Simulation summary

rhombohedral Al2SiCN2 (R3m, no. 160) was studied in PBEsol, quasi-harmonic to first order, where its mean linear thermal expansion at 300 K by PBEsol equals 3.0 10⁻⁶/K, its mean linear thermal expansion from 300 to 1000 K by PBEsol equals 4.9 10⁻⁶/K, its mean Grüneisen parameter at 300 K by PBEsol equals 0.78 and its thermal pressure coefficient at 300 K by PBEsol equals 1.84 MPa/K. Within PBEsol, quasi-harmonic to first order, orthorhombic Al5Sc2Y3B20 (Cmmm, no. 65) is found to have a mean linear thermal expansion at 300 K by PBEsol of 7.3 10⁻⁶/K, a mean linear thermal expansion from 300 to 1000 K by PBEsol of 9.5 10⁻⁶/K, a mean Grüneisen parameter at 300 K by PBEsol of 1.42 and a thermal pressure coefficient at 300 K by PBEsol of 3.87 MPa/K. Within PBEsol, quasi-harmonic to first order, tetragonal LiGeBO4 (I-4, no. 82) is found to have a mean linear thermal expansion at 300 K by PBEsol of 8.0 10⁻⁶/K, a mean linear thermal expansion from 300 to 1000 K by PBEsol of 10.8 10⁻⁶/K and a mean Grüneisen parameter at 300 K by PBEsol of 0.83. tetragonal Zr3ScAs4 (P4/mmm, no. 123) was studied in PBEsol, quasi-harmonic to first order, where its mean linear thermal expansion at 300 K by PBEsol equals 9.6 10⁻⁶/K, its mean linear thermal expansion from 300 to 1000 K by PBEsol equals 10.2 10⁻⁶/K and its mean Grüneisen parameter at 300 K by PBEsol equals 1.71. Experimentally, CsF (Fm-3m) has a linear thermal expansion coefficient of 32 10⁻⁶/K (295 K) and a Grüneisen parameter of 1.49 (NaCl structure, 298 K, thermal expansion data). rock-salt caesium fluoride was studied in PBEsol, quasi-harmonic to first order, where its mean linear thermal expansion at 300 K by PBEsol equals 37.9 10⁻⁶/K, its mean Grüneisen parameter at 300 K by PBEsol equals 1.84 and its thermal pressure coefficient at 300 K by PBEsol equals 2.79 MPa/K. Within PBEsol, quasi-harmonic to first order, rhombohedral caesium lead fluoride is found to have a mean linear thermal expansion at 300 K by PBEsol of 31.1 10⁻⁶/K, a mean Grüneisen parameter at 300 K by PBEsol of 1.68 and a thermal pressure coefficient at 300 K by PBEsol of 3.03 MPa/K. Within PBEsol, quasi-harmonic to first order, rhombohedral RhAl3O6 (R3, no. 146) is found to have a mean linear thermal expansion at 300 K by PBEsol of 5.6 10⁻⁶/K, a mean linear thermal expansion from 300 to 1000 K by PBEsol of 7.5 10⁻⁶/K, a mean Grüneisen parameter at 300 K by PBEsol of 1.28 and a thermal pressure coefficient at 300 K by PBEsol of 3.94 MPa/K. Within PBEsol, quasi-harmonic to first order, cubic AlLiK2F6 is found to have a mean linear thermal expansion at 300 K by PBEsol of 37.2 10⁻⁶/K and a mean Grüneisen parameter at 300 K by PBEsol of 1.89. orthorhombic UCsSbO6 (Imma, no. 74) was studied in PBEsol, quasi-harmonic to first order, where its mean linear thermal expansion at 300 K by PBEsol equals 5.0 10⁻⁶/K, its mean linear thermal expansion from 300 to 1000 K by PBEsol equals 6.1 10⁻⁶/K and its mean Grüneisen parameter at 300 K by PBEsol equals 0.67.